According to PBE, Al3In (Pm-3m) has an electronic density of states near the Fermi level (within about 0.4 eV) of 0.456 states/eV per atom and a mixing enthalpy (reference states: Al and In, both in space group Fm-3m) of 158.6 meV/atom.
According to HSE06, a (100) slab of Al3Sb2P (I-4m2) (thickness t = 4.2 Å) has an electron affinity χ of 3.54 eV.
At the r2SCAN level, CsSbF6 (R-3) (remark: doubtful) shows an a-axis length of 7.823 Å and a length of lattice vector c of 8.047 Å. In the lab, CsSbF6 (R-3) shows a = 7.904, c = 8.261 Å (diffraction).
At the SevenNet-0 (machine-learned potential) level, a neutral O vacancy (site 1 of 2) in BaZrO3 (I4/mcm) (30-atom cell, from the pure elements) shows a defect formation enthalpy ΔHf of 6.19 eV.